Calculated properties

We ran GGA-PBEsol on Pb2SbNbO6 [Pmm2, No. 25] and found that its electron band mass is 0.50 m_0.

When unstrained Cr2F5 (C2/c) is measured, the volume is 12.87 Å³/atom (diffraction). We ran revPBE on Cr2F5 [C2/c, No. 15] (ε_[010] = -0.75%, uniaxial) and found that its average volume per atom is 13.3 Å3/atom.

We ran GGA-PBE on Pb5CdTe6 [C2/m, No. 12] (+4.5% uniaxial deformation along [010], cell otherwise fixed) and found that its mean NN distance is 3.164 angstrom, its shortest center-to-vertex distance in the Cd coordination polyhedron is 3.017 angstrom and its maximum first-shell Cd–neighbour separation r_max is 3.257 angstrom.

We ran GGA-PBEsol on InAl2P3 [P3m1, No. 156] and found that its E_f is -0.43 eV/atom.

When unstrained ZrO2 (tetragonal, P42/nmc) is measured, the band gap is 5.8 eV. When t-ZrO2 (applied [110]–[001] shear of +3.38%) is calculated with GGA-PBE, the theoretical energy gap is 4.06 eV.

In experiments on unstrained Cr3Ir (Pm-3n), the band gap is 0 eV (a metal, no gap). When A15 Cr3Ir (ε_[110] = +1.6%, uniaxial) is calculated with DFT-LDA, the theoretical energy gap is 0.00 eV.

Experimentally, unstrained LiFeP2O7 (P21) has an ordered moment of 4.6 μB (for Fe, at 1.5 K). We ran GGA-PBE on LiFeP2O7 [P21, No. 4] (ε_[001] = -2%, uniaxial) (remark: not the ground state) and found that its maximum atom-resolved spin moment is 4.079 μB, its strain energy per atom is 1.604 meV/atom and its tension-positive uniaxial stress is -1.941 GPa.

We ran MACE-MPA-0 (machine-learned potential) on Mn2FeVO6 [P4/mmm] and found that its average volume per atom is 11.4 Å3/atom.